crystal & symmetry & case & method & result & experiment \\
\hline
W$_6$RuPt & P4/mmm & - & MACE-MPA-0 (machine-learned potential) & shear modulus (Hill average) 39.54 GPa; Young's modulus (Hill average) 113.1 GPa; elastic constant C11 304.5 GPa; elastic constant C12 251.2 GPa; elastic constant C13 258.4 GPa; elastic constant C33 304.6 GPa & - \\
Ta$_3$Ru$_2$Rh$_2$Co$_5$ & Pmm2 & (001) plane strained biaxially by -1.5% & MACE-MPA-0 (machine-learned potential) & energy relative to the unstrained cell 6.873 meV/atom; mean in-plane stress, positive in tension -5.665 GPa & - \\
GeO$_2$ & P6$_3$/mmc & - & DFT-LDA & volume 20 Å³/atom & GeO2 (P42/mnm): volume 9.22 Å³/atom (diffraction) \\
Cu$_3$In$_3$N$_2$Bi$_2$ & P4mm & - & vdW-DF-cx & density of states within about 0.2 eV of the Fermi level 0.441 states/eV per atom & - \\